{"formula": "orthorhombic dicalcium silicide", "sg": "#62", "xc": "r²SCAN+rVV10 with independent particles and HSE06's gap, at long wavelengths", "long-wavelength birefringence in the independent-particle approximation": 0.104, "independent-particle refractive index in the long-wavelength limit": 3.57, "experiment": "Ca2Si (Pnma): refractive index = 3.53 (film, transmission and reflection spectra)"}